Simulation summary

| Formula | Space group | Functional | Atomic volume [Å³ per atom] | experiment |
|---|---|---|---|---|
| beta-tin(II) selenide | Cmcm, orthorhombic | r2SCAN+rVV10 | 26.4 | SnSe (Fm-3m): volume 27.27 Å³/atom (diffraction) |
| La4MgMo2O12 | C2/m, monoclinic | r2SCAN+U | 14.6 | - |
| LaPd3In6 | Pmmn, orthorhombic | r²SCAN | 22.1 | - |
| orthorhombic barium plumbate | - | B3LYP | 16.2 | volume 15.44 Å³/atom (diffraction) |
| CaGeTe2 | P4/mmm, tetragonal | HSE | 29.7 | - |
| AcAsO | P2221, orthorhombic | r²SCAN | 24.6 | - |
| strontium gallium tantalate (Sr2GaTaO6) | I4/m, tetragonal | r²SCAN | 12.3 | volume 12.27 Å³/atom (298 K, diffraction) |
| LiMgNi2Ga2 | P-3m1 | r²SCAN | 12.8 | - |